Calculated properties

As measured, PbZrO3 (Pbam) has a volume of 14.27 Å³/atom (100 K, diffraction). At the r2SCAN meta-GGA level, PbZrO3 (lead(II) zirconate) (space group No. 99) shows a cell volume per atom of 14.6 Å³ per atom.
According to PET-OMat-S (machine-learned potential), HfSn2 (space group P6222) (+2.4% biaxial strain in the (0001) plane) has a cell volume per atom of 23.6 Å³ per atom.